First-principles data

PbHfO₃ [Pnma], (001) face, d_slab = 11.6 Å by DFT (PBEsol) => surface energy 1.2 J/m²
PtTe [R-3m], P substituting for Te, under +1% of biaxial strain in the (0001) plane, 7.14% P by rev-vdW-DF2 => lattice constant a 4.026 Å, lattice constant c 19.80 Å, mean distance from the doped site to its 3 nearest neighbours 2.317 Å, change in volume per atom -0.733 %
SnPtS₄ [P2/m] by PBE+D3(BJ) => hole mass (harmonic mean over directions) 0.496 m_e, shear modulus (Hill average) 30.33 GPa, Young's modulus (Hill average) 74.41 GPa, Poisson's ratio (Hill average) 0.227
hexagonal BaVSe₃ [P6₃/mmc] by DFT (PBE) => density of states within about 0.4 eV of the Fermi level 0.674 states/eV per atom, spin polarisation near the Fermi level 61.96 %, largest spin moment on one atom 1.067 μB
HfNbS₄, sheet by DFT (PBE) => work function 6.0 eV
wurtzite InSb [P63mc], Pb substituting for In, 25% Pb by DFT (PBE) => calculated gap between filled and empty levels 0.000 eV
Ta₂O₅ [Pmmn], N_O (site 3 of 3), 10% N doping by DFT-LDA (remark: doubtful) => net spin moment of the cell 0.143 μB, largest spin moment on one atom 0.040 μB
LiBGeO₄ [I-4] by HSE06 hybrid DFT => calculated band gap 6.7 eV
PtAs2 [C2/m], (001) surface, 16.6 Å film by DFT (PBEsol) => mean distance to the nearest neighbour 2.506 Å, distance between the film's outermost nuclei 15.15 Å, shortest distance between two atoms 2.449 Å
TiTaSi2 [Immm], Hf substituting for Ti, 1 in 8 by DFT (PBEsol) => substitution energy 0.3 eV
NaBS₂ [P2₁/c], (010) face, d_slab = 8.2 Å by DFT-LDA (remark: doubtful: it includes the strain energy of another functional's geometry) => surface energy 0.5 J/m²
ScZrGa₂Ge₂ [Amm2], (010) face, d_slab = 5.8 Å by DFT-LDA => work function 3.8 eV
In₃Ga₃AsP₂Sb₃ [Pm] by SevenNet-0 (machine-learned potential) => shear modulus (Hill average) 17.12 GPa, Young's modulus (Hill average) 45.46 GPa, highest zone-centre vibration of the computed cell 301.9 cm⁻¹, energy of mixing from InGaAsSb and InGaPSb in the Pm structure 1.115 meV/atom
GeSi₃ [P3m1] by MACE-MPA-0 (machine-learned potential) => volume 21 Å³ per atom
Sc₄InN₅ [C2/m], C_N (next to 2 In and 4 Sc), 1 of 15 replaced by DFT (PBE) => substitution energy 3.5 eV
cubic AlN [F-43m], (110) face, d_slab = 7.7 Å by WC => electron affinity 3.2 eV; vs observed: AlN (phase not stated): electron affinity = 1.9 eV (clean surface, approximate)
MoPBr [P6₃mc], sheet, 1L by PBE+D3(BJ) (remark: doubtful) => ionization energy 6.1 eV
Cs₂Pb₂ICl₃Br₂ [Fmmm] by DFT (PBEsol) => volume 39 Å³ per atom
Al₂Se₂ClBr [Pmm2], neutral V_Al (next to 2 Cl and 4 Se), biaxially strained by -1.2% in the (001) plane (ordered-cell indices), supercell of 24 atoms by PBE+D3(BJ) => net spin moment of the cell 1 μB, largest spin moment on one atom 0.181 μB
InAl₅N₆ [Cm], neutral V_Al (site 3 of 5), 24 atoms/cell by r2SCAN meta-GGA (remark: doubtful) => net spin moment of the cell 2.999 μB
Li₂CuO₂ [Immm] by WC => magnetic moment 0.0 μB per atom; vs observed: saturation moment per atom = 0.198 μB (single crystal, in a saturating field, 1.45 K, pulsed-field magnetization to 60 T)
BaScAlB₂O₇ [R3] by DFT (PBEsol) (remark: doubtful: it includes the strain energy of another functional's geometry) => formation energy -2.9 eV per atom
GeTiO₄ [Cmmm] by DFT (PBE) => calculated widest gap near the Fermi level 1.234 eV, calculated gap between filled and empty levels 1.234 eV
KZnP [P6₃/mmc], In_Zn, (0001)-oriented, in-plane biaxial strain of -1%, 1 of 8 sites doped by DFT (PBE) (remark: doubtful: the moment doesn't fit the electron count, so bands are partly filled on this k-mesh) => net spin moment of the cell 0.725 μB, largest spin moment on one atom 0.060 μB
Hf5Nb3C8 [P4/mmm] by DFT (PBE) => density of states within about 0.4 eV of the Fermi level 0.245 states/eV per atom
InGaZnO4 [R3m], (11-20) surface, 8.2 Å film by DFT-LDA => mean distance to the nearest neighbour 1.924 Å, distance between the film's outermost nuclei 6.750 Å, shortest distance between two atoms 1.834 Å
rocksalt TiN [Fm-3m], (001) face, d_slab = 10.5 Å by WC => work function 2.8 eV; vs observed: TiN (Fm-3m): work function = 4.6 eV
HfZrTiSe₆ [P3m1], Nb_Hf, 1 of 4 replaced by optB88-vdW => density of states within about 0.4 eV of the Fermi level 0.267 states/eV per atom
Al₂NP [R3m], C_P, 1 of 7 replaced by DFT (PBE) (remark: doubtful: the moment doesn't fit the electron count, so bands are partly filled on this k-mesh) => net spin moment of the cell 0.553 μB, largest spin moment on one atom 0.044 μB
PbMgSeTe [R3m], (11-20) face, d_slab = 4.3 Å by r2SCAN meta-GGA => electron affinity 3.2 eV
In2AlP2Sb [P-3m1] by DFT (PBEsol) => density of states within about 0.4 eV of the Fermi level 0.368 states/eV per atom
GaAlPSb [R3m] by DFT (PBEsol) => elastic constant C13 33.37 GPa, elastic constant C33 134.1 GPa, elastic constant C44 31.81 GPa